Simulation summary

Q: What does GGA-PBEsol give for ScTaC2 (R-3m)?
A: The formation enthalpy is -0.77 eV per atom.

Q: What does HSE give for Ta10CoCu (C2/m)?
A: The average volume per atom is 17.1 A^3/atom.

Task: estimate the BEEF-vdW result for NbWSSe3 (P3m1).
Answer: density of states within about 0.2 eV of the Fermi energy 0.567 states/eV per atom

Q: What does r²SCAN give for BaSrSc2Te6 (Cm) (remark: doubtful)?
A: The direction-averaged hole mass mh (harmonic mean) is 0.573 mₑ.

Task: estimate the GGA-PBEsol result for Lu2InSn3O6 (C2/m).
Answer: density of states within about 0.4 eV of the Fermi energy 0.132 states/eV per atom

Q: What does GGA-PBEsol give for Hf2Ir2BiSb (P-4m2)?
A: The calculated energy gap is 0.25 eV.

Task: estimate the HSEsol result for L12 Mn3Ge ((001) biaxial strain, ε = -1%).
Answer: calculated energy gap 0.00 eV
As measured, unstrained Mn3Ge (phase not stated) has a band gap of 0 eV (a metal, no gap).

Q: What does WC give for Si5C (I-4m2) ((001) biaxial strain, ε = +0.75%)?
A: The density of states within about 0.2 eV of the Fermi energy is 0.049 states/eV per atom.

Q: What does GFN1-xTB (tight binding) give for BN (P-6m2) (+1% uniaxial strain along [0001])?
A: The average volume per atom is 9.4 A^3/atom.
In experiments on unstrained BN (F-43m), the volume is 5.91 Å³/atom (diffraction).

Q: What does HSE give for NbZr2 (P6/mmm) (keeping the HfZr2 lattice)?
A: The lowest ω_opt(Γ) (< 0 if imaginary) is 30.13 cm⁻¹.

Task: estimate the r²SCAN result for hexagonal delafossite YCuO2 (uniaxial strain ε = -0.8% along [0001]) (remark: without LO-TO splitting).
Answer: maximum zone-center phonon frequency (no LO-TO splitting) 744 cm⁻¹

Task: estimate the GGA-PBEsol result for ScNbFe4 (F-43m) (remark: without LO-TO splitting).
Answer: maximum zone-center phonon frequency (no LO-TO splitting) 376 cm⁻¹

Task: estimate the LDA result for H2InCl5 (P1).
Answer: electron band mass 0.68 mₑ

Task: estimate the r²SCAN+D3(BJ) result for 2H-tin disulfide (under uniaxial strain of +1.6% in the [11-20] direction, other dimensions fixed).
Answer: average distance from each atom to its closest neighbor 2.564 Å, shortest Sn nearest-neighbour distance 2.564 Å and longest Sn bond length in the first coordination shell 2.584 Å

Task: estimate the GGA-PBEsol result for CsRbHgO2 (I4mm).
Answer: direction-averaged hole mass mh (harmonic mean) 1.709 mₑ, arithmetic mean of the Voigt and Reuss shear moduli 10.28 GPa, Young's modulus (Voigt–Reuss–Hill average) 27.23 GPa, C11 31.90 GPa and C12 15.98 GPa

Task: estimate the GGA-PBEsol result for TiTa3Nb4 (P4/mmm) (remark: without LO-TO splitting).
Answer: maximum zone-center phonon frequency (no LO-TO splitting) 212 cm⁻¹

Task: estimate the r²SCANh result for indium arsenide (InAs) (Cmc21).
Answer: average volume per atom 28.2 A^3/atom
Measurements on InAs (F-43m) find a volume of 27.79 Å³/atom (diffraction).

Q: What does GGA-PBEsol give for Ag2H6N2IBr (Pm)?
A: The electron band mass is 0.39 mₑ.

Q: What does HSE give for BaNa2Y (P4/mmm) (keeping the BaCa2Y lattice)?
A: The lowest ω_opt(Γ) (< 0 if imaginary) is 40.39 cm⁻¹.

Task: estimate the GGA-PBEsol result for TlGeSbCl6 (P312) (keeping the TlGeSbBr6 lattice).
Answer: calculated energy gap 2.51 eV

Task: estimate the GGA-PBEsol result for Zn3SSe2 (I-4m2) ((001) biaxial strain, ε = +2.4%).
Answer: average volume per atom 21.6 A^3/atom

Q: What does MACE-MPA-0 (machine-learned potential) give for Fe2Pd4CuPt (Cmmm) (at 12 GPa)?
A: The lowest ω_opt(Γ) (< 0 if imaginary) is 54.44 cm⁻¹.

Task: estimate the r²SCAN result for TaP (I41md) (-2.4% uniaxial strain along [001]).
Answer: E_strained − E_unstrained 6.916 meV/atom and longitudinal stress in uniaxial tension (+) or compression (−) -5.834 GPa

Task: estimate the HSE result for CuTaAl6 (P4/mmm) (remark: doubtful: it includes the strain energy of another functional's geometry).
Answer: formation enthalpy -0.11 eV per atom